First-principles data

GGA-PBEsol gives Ba1 O2 (Pnma, #62) a computed minimum direct band gap of 3.602 eV.
PW91 predicts that Ca1 F4 Mg1 (P4/mmm, #123) (under biaxial strain of -2% in the (100) plane) has a computed minimum direct band gap of 6.338 eV.
PBE+D3(BJ) predicts that Sc2Te3 (R-3m) has a computed minimum direct band gap of 0.951 eV.
HSE gives Ge1 O6 Si2 (C2, #5) (+2.4% biaxial (001) strain at constant perpendicular cell length) a computed minimum direct band gap of 6.845 eV.
GGA-PBEsol gives MgAgAs-type TiPtGe a computed minimum direct band gap of 1.804 eV.
HSE06@PBE predicts that WSTe (P63mc) has a computed minimum direct band gap of 1.996 eV.
Measurements on unstrained BaZrO3 (cubic perovskite, Pm-3m) find a smallest direct gap of 4.89 eV (UV-visible transmittance). GW (G0W0 from PBEsol) gives cubic BaZrO3 (Pm-3m, #221) (+0.75% uniaxial strain parallel to [001]) a computed minimum direct band gap of 4.952 eV.
Experimentally, BiOCl (P4/nmm) has a smallest direct gap of 3.5 eV (298 K, optical absorption). revPBE+D3(BJ) gives tetragonal BiOCl a computed minimum direct band gap of 3.051 eV.
HSE03 predicts that ordered Sn0.5Ge0.5Se0.5Te0.5 (Pmc21, #26) (under biaxial strain of -2% in the (100) plane) has a computed minimum direct band gap of 0.803 eV.
HSE06@PBE predicts that ordered Ge0.5Si0.5O2 (F-43m, #216) has a computed minimum direct band gap of 6.004 eV.
HSE06@PBE gives Sr2MgGe2O7 (P-421m) (+1% uniaxial strain along [001]) a computed minimum direct band gap of 5.535 eV.
HSE06@PBE gives Cl2 Na6 S1 Te1 (C2, #5) a computed minimum direct band gap of 2.901 eV.